Computed values

According to HSE06, on the structure from r²SCAN, orthorhombic RbNaHfO3 (Cmcm, orthorhombic) has a HSE06 electronic dielectric constant of 2.83.
At the DFT (r2SCAN) level, hexagonal InN shows a V/N of 15.6 A^3/atom. Experimentally, it has a volume of 15.39 Å³/atom (diffraction).
According to Boltzmann equation in PET-MAD, on a structure that the potential relaxed and DFT didn't, trigonal NaSbTeO6 (P312, trigonal) (temperature: 300) has a direction-averaged lattice thermal conductivity at 300 K from the phonon BTE with a machine-learning interatomic potential of 10.77 W m⁻¹ K⁻¹, a κph at 300 K along the most thermally conductive direction, from the BTE using a machine learning potential (MLP) of 15.23 W m⁻¹ K⁻¹, a smallest principal value of the MLIP-based BTE lattice thermal conductivity tensor at 300 K of 1.87 W m⁻¹ K⁻¹, a highest-to-lowest directional ratio of lattice thermal conductivity κl at 300 K obtained by solving the BTE with a machine learning potential (MLP) of 8.15, a Tr(κL)/3 of the isotope-pure crystal at 300 K from the phonon Boltzmann equation with an ML interatomic potential of 10.95 W m⁻¹ K⁻¹ and an average phonon linewidth as a percentage of frequency at 300 K from a BTE calculation with a machine learning potential (MLP) of 1.5 %.
At the r²SCAN+rVV10 level, double perovskite Cs2NaLaCl6 shows a D_calc of 3.29 g cm⁻³, a signed distance to the hull of all other phases (positive above) of 17 meV/atom and a cohesive energy Ec of 4.01 eV atom⁻¹. Experimentally, Cs2NaLaCl6 (elpasolite, Fm-3m) has a density of 3.26 g/cm³ (single crystal, Ce-doped).